DFT results

At the rVV10 level, C7H9NO6S (space group P-1, No. 2) (external pressure of 0.5 GPa) shows a V/N of 9.2 Å3/atom. Measurements on C7H9NO6S (P-1) at ambient pressure find a volume of 9.66 Å³/atom (293 K, diffraction).
At the PBEsol level, Sn8AuNi (space group C222, No. 21) shows a V/N of 23.5 Å3/atom.